| Compound | Symmetry | Case | experiment | Functional | Remark | Result |
|---|---|---|---|---|---|---|
| Ge3Si3N8 | C2 | neutral Ge vacancy (site 2 of 2), 28-atom cell | - | DFT (PBEsol) | doubtful | largest atomic spin magnetic moment 0.459 Bohr magnetons |
| alpha-BiFeO3 | - | - | ordered moment = 3.75 μB (R3c, for Fe) | DFT (PBE) | not the ground state | largest atomic spin magnetic moment 3.654 Bohr magnetons |
| calcite-type NiCO3 | - | - | ordered moment = 1.9 μB (for Ni, at 4.5 K, by neutron diffraction, on a powder) | r2SCAN meta-GGA | not the ground state | largest atomic spin magnetic moment 1.682 Bohr magnetons |
| ordered Ge0.8Si0.2 | No. 12 | neutral germanium-site vacancy (site 4 of 4), supercell size: 30 atoms | - | DFT-LDA | - | largest atomic spin magnetic moment 0.000 Bohr magnetons |
| Li2MnFeAs2O8 | No. 26 | - | - | WC | not the ground state | largest atomic spin magnetic moment 4.382 Bohr magnetons |
| MnFeAlGaF10 | No. 8 | - | - | r2SCAN+rVV10 | - | largest atomic spin magnetic moment 4.124 Bohr magnetons; excess enthalpy over a mechanical mixture of C2/m MnFeGa2F10 and C2/m MnFeAl2F10 1.540 meV per atom |
| Al4B24CN27 | No. 1 | - | - | rVV10 | - | largest atomic spin magnetic moment 0.243 Bohr magnetons |
| GdInO3 | No. 12 | - | - | DFT (PBEsol) | - | largest atomic spin magnetic moment 6.879 Bohr magnetons |
| Sr2HfRuO6(100) | No. 87 | thickness t = 8.5 Å | - | DFT (PBE) | doubtful: differences from other cells or methods may come from unequal k-meshes, smearings or other settings | largest atomic spin magnetic moment 1.039 Bohr magnetons |
| Ca2Ge | No. 139 | potassium substituting for calcium, +1.5% biaxial strain in the (001) plane, 1/16 doping | - | DFT (PBE) | - | largest atomic spin magnetic moment 0.039 Bohr magnetons |
| CeLaSb2Te2 | P4mm | neutral Te vacancy (next to 4 Ce and 1 La), 24-atom cell | - | DFT (PBEsol) | - | largest atomic spin magnetic moment 0.731 Bohr magnetons |
| MnCl3 | No. 153 | freestanding sheet, 2L | - | DFT (PBE) | not the ground state | largest atomic spin magnetic moment 3.613 Bohr magnetons |
| CaMnO3 | Pnma | (100) surface, 10.7 Å film | - | r2SCAN meta-GGA | not the ground state | largest atomic spin magnetic moment 2.834 Bohr magnetons |
| Pb3ZrTi2O9 | No. 6 | antimony substituting for lead (4-fold site), substituted fraction x = 1/6 | - | DFT (PBEsol) | - | largest atomic spin magnetic moment 0.257 Bohr magnetons |
| Co2TiSnO6 | No. 146 | - | - | PBE+rVV10L | - | largest atomic spin magnetic moment 2.554 Bohr magnetons |
| CuCrS2 | No. 160 | - | ordered moment = 2.37 μB (for Cr, by neutron diffraction) | r2SCAN meta-GGA | - | largest atomic spin magnetic moment 2.779 Bohr magnetons |
| hexagonal Gd2O3 | P-3m1 | (0001) surface, 17.5 Å film | - | r2SCAN+rVV10 | - | largest atomic spin magnetic moment 6.753 Bohr magnetons |
| ordered TiCl1.5Br1.5 | No. 8 | - | - | PBE+D3(BJ) | - | largest atomic spin magnetic moment 0.836 Bohr magnetons |
| CsMn2P2(101) | No. 139 | thickness t = 3.6 Å | - | DFT (PBEsol) | - | largest atomic spin magnetic moment 2.896 Bohr magnetons |
| LiCr3O8 | No. 58 | - | - | r2SCAN+rVV10 | not the ground state | largest atomic spin magnetic moment 2.300 Bohr magnetons |
| β-TiCl3 | - | - | - | DFT-LDA | - | largest atomic spin magnetic moment 0.016 Bohr magnetons |
| VOCl | No. 59 | freestanding sheet, 2L | - | r2SCAN+rVV10 | - | largest atomic spin magnetic moment 1.872 Bohr magnetons |
| LiCoF4(010) | No. 14 | thickness t = 4.8 Å | - | PBE+U | not the ground state | largest atomic spin magnetic moment 3.213 Bohr magnetons |
| HfZr2TiO8 | No. 6 | neutral hydrogen interstitial, supercell size: 24 atoms | - | DFT (PBE) | doubtful | largest atomic spin magnetic moment 0.481 Bohr magnetons |
| ordered Mg0.75Cd0.25S | No. 160 | indium substituting for cadmium, -1.5% biaxial strain in the (111) plane, 1/4 doping | - | DFT (PBEsol) | - | largest atomic spin magnetic moment 0.233 Bohr magnetons |
| Si-I | - | substitutional aluminum impurity, substituted fraction x = 1/54 | - | HSE06 hybrid DFT | - | largest atomic spin magnetic moment 0.028 Bohr magnetons |
| FePS3 | No. 12 | freestanding sheet, layer number N = 1 | - | DFT (PBE) | - | largest atomic spin magnetic moment 3.253 Bohr magnetons |
| CrMnO4 | P21/m | - | - | r2SCAN meta-GGA | - | largest atomic spin magnetic moment 2.911 Bohr magnetons |
| Sr2LaFeO6 | No. 148 | - | - | WC | - | largest atomic spin magnetic moment 2.440 Bohr magnetons |
| Bi2FeAlO6 | R3 | - | - | PBE+U | - | largest atomic spin magnetic moment 4.130 Bohr magnetons |
| ordered AlSe0.5S0.5 | - | antimony substituting for selenium in a sheet, substituted fraction x = 1/9 | - | PBE+D3(BJ) | - | largest atomic spin magnetic moment 0.209 Bohr magnetons |
| NaBiF6 | No. 225 | neutral sodium-site vacancy, supercell size: 32 atoms | - | vdW-DF | - | largest atomic spin magnetic moment 0.100 Bohr magnetons |